{"compound": "Hf2InN", "space_group": "R-3m", "method": "r2SCAN meta-GGA", "real part of the dielectric constant at a wavelength of 633 nm": 1.3, "imaginary part of the relative permittivity at 633 nm": 25}
{"compound": "InVF3", "space_group": "Pm-3m", "method": "r²SCAN+U", "density of states effective mass for electrons [m_0]": 1.0, "effective density of states in the conduction band at 300 K [per cm³]": 2.5e+19, "energy separation to the next conduction band of the same spin [eV]": 1.21, "hole effective mass [m_0]": 30, "hole DOS mass mdh [m_0]": 49, "Nv at 300 K [per cm³]": 8.7e+21}
{"compound": "Ba2P2Se6", "space_group": "R-3", "method": "r2SCAN meta-GGA", "r2SCAN band gap without spin-orbit coupling [eV]": 1.60}
{"compound": "CuH10C10P2O2I", "space_group": "C2", "method": "r²SCAN + spin-orbit coupling", "spin splitting of the valence band [meV]": 5, "k-linear spin-splitting coefficient of the valence band [eV Å]": 0.19, "conduction-band spin splitting [meV]": 3}
{"compound": "Hf4MnRu3", "space_group": "P4/mmm", "method": "r2SCAN meta-GGA", "maximum ρλ over the transport axes [×10⁻¹⁶ Ω m²]": 21.3, "transport spin polarization Pt [%]": -1}
{"compound": "Rb2FeF4", "space_group": "I4/mmm", "method": "HSE06 hybrid DFT", "magnitude of the largest Fe magnetic moment within atomic spheres [μB]": 3.45}
{"compound": "CaMg4Ga2", "space_group": "Cmmm", "method": "r2SCAN meta-GGA", "E_form [eV per atom]": -0.2}
{"compound": "K2Te3", "space_group": "Pnma", "method": "r²SCAN+rVV10", "linear pressure coefficient of Eg [meV/GPa]": 35.7, "calculated V(dE_g/dV) [eV]": -0.63, "calculated dE_g^dir/d ln V [eV]": -1.56, "modulus of hydrostatic compression [GPa]": 17.5}
{"compound": "Zr2Fe", "space_group": "Pnma", "method": "r2SCAN meta-GGA", "average volume per atom [A^3/atom]": 19, "observed": "Zr2Fe (I4/mcm): volume 19.01 Å³/atom (diffraction)"}
{"compound": "TlAlSiO4", "space_group": "Pnma", "method": "r2SCAN meta-GGA", "hole mass along the a-axis [m_0]": 2.7, "m*h,∥c [m_0]": 4.7, "hole effective mass along the b axis [m_0]": 6.7}
{"compound": "Rb2GaB5O10·4H2O", "space_group": "C2221", "method": "r²SCAN + spin-orbit coupling", "r²SCAN bandgap including SOC [eV]": 5.72}
{"compound": "Ca3FeAlHf2SiO12", "space_group": "I-42d", "method": "HSE06 hybrid DFT", "magnitude of the largest Fe magnetic moment within atomic spheres [μB]": 3.82, "magnitude of the largest O magnetic moment within atomic spheres [μB]": 0.15}
{"compound": "Mg8Ir2Zn", "space_group": "C2/m", "method": "r2SCAN meta-GGA", "optical absorption per unit volume of a small spherical particle in water between 400 and 700 nm [μm²/μm³]": 15, "optical absorption per unit volume of a small spherical particle in water between 700 and 1350 nm [μm²/μm³]": 4.3}
{"compound": "GdRhZn", "space_group": "Pnma", "method": "r2SCAN meta-GGA", "principal component of the electric field gradient at the gadolinium site [×10²¹ V/m²]": 5.57, "EFG asymmetry parameter η at the Gd site": 0.21, "absolute value of the nuclear quadrupole coupling constant of gadolinium [MHz]": 171, "highest zero-field quadrupole resonance frequency of the Gd nuclei [MHz]": 86.1, "principal component of the electric field gradient at the rhodium site [×10²¹ V/m²]": -8.01, "EFG asymmetry parameter η at the Rh site": 0.78}
{"compound": "PbMgO3", "space_group": "R3c", "method": "r2SCAN meta-GGA", "density of states effective mass for electrons [m_0]": 0.30, "effective density of states in the conduction band at 300 K [per cm³]": 4.2e+18, "E_CB2 − E_CB1 [eV]": 2.73, "hole effective mass [m_0]": 2.9, "hole DOS mass mdh [m_0]": 11, "Nv at 300 K [per cm³]": 8.9e+20}
{"compound": "Zr2Ti3Ni2", "space_group": "C2/m", "method": "r2SCAN meta-GGA", "Zr 4d contribution to N(EF) in states per eV per Zr atom": 0.96, "Ti 3d contribution to N(EF) in states per eV per Ti atom": 0.91, "Ni 3d contribution to N(EF) in states per eV per Ni atom": 0.40}
{"compound": "Ba2SrBN3", "space_group": "P4/mmm", "method": "r2SCAN meta-GGA", "Ba 5p orbital occupancy per atom": 5.9, "occupied Ba 5p band centre relative to the VBM [eV]": -12.67, "B 2p orbital occupancy per atom": 1.5, "occupied B 2p band centre relative to the VBM [eV]": -3.90, "N 2p orbital occupancy per atom": 4.5, "occupied N 2p band centre relative to the VBM [eV]": -2.28}
{"compound": "RbPuO(AsO4)", "space_group": "C2/c", "method": "r2SCAN meta-GGA", "net magnetization [μB/atom]": 0.5}
{"compound": "SrRhSb", "space_group": "Pnma", "method": "r2SCAN meta-GGA", "Rh–Sb nearest-neighbor distance [Å]": 2.72, "Sr–Rh nearest-neighbor distance [Å]": 3.18}
{"compound": "Ta5MoMn4", "space_group": "P4/mmm", "method": "r2SCAN meta-GGA", "Ta–Mn nearest-neighbor distance [Å]": 2.65, "Ta–Mo nearest-neighbor distance [Å]": 2.74}
{"compound": "La2AgSb4", "space_group": "P-4m2", "method": "r²SCAN+rVV10", "Ag–Sb nearest-neighbor distance [Å]": 2.71, "nearest-neighbour Sb–Sb distance [Å]": 3.17, "La–Sb nearest-neighbor distance [Å]": 3.30}
{"compound": "RbCeSnSe3", "space_group": "P21/m", "method": "r²SCAN+rVV10", "magnetic moment at the Ce site [μB]": 1.01}
{"compound": "Hf3Co4Ge2Si2", "space_group": "Immm", "method": "r2SCAN meta-GGA", "Bader volume averaged over Hf sites [Å^3]": 13.2, "Bader volume averaged over Co sites [Å^3]": 12.8, "Bader volume averaged over Ge sites [Å^3]": 18.8, "Bader volume averaged over Si sites [Å^3]": 13.5}
{"compound": "La4MgFe", "space_group": "F-43m", "method": "r2SCAN meta-GGA", "electron population outside the atomic regions per formula unit": 0.08}
{"compound": "Sc3Ag3Sb4", "space_group": "I-43d", "method": "r2SCAN meta-GGA", "mean Bader effective charge QB of Sc [e]": 1.60, "mean Bader effective charge QB of Ag [e]": -0.76, "mean Bader effective charge QB of Sb [e]": -0.63}
{"compound": "Zr3CoN", "space_group": "Cmcm", "method": "r2SCAN meta-GGA", "shear modulus of elasticity [GPa]": 88.8, "Young's modulus [GPa]": 225, "transverse contraction ratio": 0.26, "theoretical density [g/cc]": 7.12, "modulus of hydrostatic compression [GPa]": 159, "universal anisotropy index (5G_V/GR + KV/KR − 6)": 0.16}
{"compound": "Rh5Ga2Al", "space_group": "Pbam", "method": "r2SCAN meta-GGA", "absolute value of the nuclear quadrupole coupling constant of aluminum [MHz]": 3.75, "highest zero-field quadrupole resonance frequency of the Al nuclei [MHz]": 1.01}
{"compound": "Rb3Zn2PdF9", "space_group": "P-3m1", "method": "HSE06 hybrid DFT", "calculated energy gap [eV]": 3.7}
{"compound": "Na3Sc2PaS6", "space_group": "C2/m", "method": "r2SCAN meta-GGA", "abs(m_spin) on Sc (SOC) [μB]": 0.17, "abs(m_spin) on Pa (SOC) [μB]": 0.87}
{"compound": "YbO2", "space_group": "C2/m", "method": "r²SCAN shifted to the HSE06 gap", "refractive index extrapolated to infinite wavelength": 1.93, "ion-clamped dielectric constant": 3.71, "optical constant n at 589 nm": 1.96, "Δn (long-wavelength limit)": 0.129, "birefringence at 589 nm": 0.136, "Abbe value": 39}
{"compound": "α-CsPbBr3", "method": "r²SCAN+rVV10", "mean Bader effective charge QB of Cs [e]": 0.89, "mean Bader effective charge QB of Pb [e]": 1.18, "mean Bader effective charge QB of Br [e]": -0.69}
{"compound": "YbMnSb2", "space_group": "P4/nmm", "method": "r2SCAN meta-GGA", "E_form [eV per atom]": -0.7}